DFT results

Crystal; Space group; Case; Method; Result; measured
KTlBr2; Amm2; -; HSE06; theoretical band gap 2.80 eV; -
ordered LiI₀.₅Cl₀.₅; No. 156; -; HSE06; theoretical minimum vertical gap between the valence and conduction bands 5.00 eV; -
RbLiSiF6; P-31c; -; r²SCAN; net magnetic moment μ 0.00 μ_B/atom; -
Cl₄SSm₂; No. 15; -; r²SCAN; formation energy -2.60 eV atom⁻¹; -
Na2Mn5Cl12; C2/m; -; r2SCAN+U+rVV10; formation energy -1.71 eV atom⁻¹; -
AsMn₃; No. 63; -; r²SCAN; formation energy -0.28 eV atom⁻¹; -
AgF₆Ru; No. 148; -; PBE; net magnetic moment μ 0.00 μ_B/atom; -
Y4P3; R-3m; -; r2SCAN+rVV10; "density 4.27 g cm⁻³; E_hull (compound itself excluded from the hull) 26 meV/atom; E_coh 5.60 eV atom⁻¹; DOS at the Fermi level 0.29 per eV per atom"; -
Ba₂MgMoO₆; No. 225; -; HSE06; formation energy -2.67 eV atom⁻¹; -
TlSO3F; P21/m; -; rev-vdW-DF2; "density 4.96 g cm⁻³; E_hull (compound itself excluded from the hull) -67 meV/atom"; -
CuKSe; No. 194; temperature: 300; PET-OMAD, anharmonic (SCPH) (on a structure that the potential relaxed and DFT didn't); "static ω_min in the supercell (SCPH, ML potential, T = 300 K) 30 1/cm; lowest cell-doubling ω_static (SCPH, 300 K, MLIP) 30 1/cm; degree of anharmonicity σ at 300 K from SCPH with a machine-learning potential 0.31; F_vib(300 K, SCPH, MLIP) -43.9 meV/atom; temperature above which the structure is dynamically stable by SCPH with a machine-learning interatomic potential 0.0 K"; -
B₃Cd₅ClO₉; No. 8; -; r²SCAN; net magnetic moment μ 0.00 μ_B/atom; -
HMn₄NaO₄; No. 82; -; r²SCAN; formation energy -1.54 eV atom⁻¹; -
inverse spinel nickel ferrite; No. 91; -; r²SCAN; mean atomic volume 10.2 Å3/atom; -
FeNaO₆Se₂; No. 14; -; r²SCAN; "degree of spin polarisation of a current flowing in the best direction 0.0 %; max. AM spin splitting 0.00 eV; average altermagnetic spin splitting 0.000 eV; energy of the lowest non-altermagnetic order relative to the lowest altermagnetic order -0.2 meV per magnetic atom"; -
alpha-PbF2; Pnma; -; r²SCAN; "density 8.39 g cm⁻³; E_hull (compound itself excluded from the hull) 25 meV/atom; E_coh 4.06 eV atom⁻¹"; density 8.37 g/cm³ (α, PbCl2 type, X-ray), cohesive energy 244.2 kcal/mol, or 3.53 eV per atom (PbCl2 type)
FeKSe₅Ti₂; No. 11; -; r²SCAN; mean atomic volume 22.8 Å3/atom; -
o-MoPRu; -; -; HSE06; theoretical band gap 0.00 eV; band gap 0 eV (a metal, no gap)
KPd₂SiTe₄; No. 121; -; r²SCAN; mean atomic volume 28.5 Å3/atom; -
NpOs₂Si₂; No. 139; -; r²SCAN; formation energy -0.70 eV atom⁻¹; -
Cl₄CuFe; No. 112; -; r2SCAN+rVV10; "density 3.10 g cm⁻³; E_hull (compound itself excluded from the hull) -32 meV/atom; E_coh 3.40 eV atom⁻¹"; -
B₂BaCuO₅; No. 47; -; r²SCAN; "maximum local magnetic moment 0.62 μB; spontaneous magnetization 0.00 T; min(E_non-FM) − E_FM -19 meV per magnetic atom"; -
Li4Mn4NiAs4; Cm; -; r²SCAN; net magnetic moment μ 0.00 μ_B/atom; -
Rh₅SnTa₂; No. 123; -; PBE; "density 13.22 g cm⁻³; E_hull (compound itself excluded from the hull) 134 meV/atom; E_coh 6.43 eV atom⁻¹; DOS at the Fermi level 0.86 per eV per atom"; -
Li₃O₃Sc; No. 162; -; r²SCAN; "density 2.84 g cm⁻³; E_coh 5.07 eV atom⁻¹"; -
CoLi₂S₂; No. 8; -; r²SCAN; "density 2.62 g cm⁻³; E_coh 3.77 eV atom⁻¹"; -
CsSbF6; R-3; -; PBE; mean atomic volume 20.6 Å3/atom; volume 18.62 Å³/atom (diffraction)
La₂MgMnO₆; No. 14; -; PBE; mean atomic volume 12.0 Å3/atom; -
potassium bicarbonate; No. 14; -; r2SCAN+rVV10; net magnetic moment μ 0.00 μ_B/atom; -
Cs₂O₂SeSn; No. 63; -; r2SCAN+rVV10; formation energy -1.66 eV atom⁻¹; -
Al₂BeTe₄; No. 82; -; r2SCAN+rVV10; "density 4.74 g cm⁻³; E_hull (compound itself excluded from the hull) -5 meV/atom; E_coh 3.57 eV atom⁻¹"; -
CoFe₃; No. 123; -; r²SCAN; "density 8.17 g cm⁻³; E_hull (compound itself excluded from the hull) -1 meV/atom; DOS at the Fermi level 0.32 per eV per atom"; -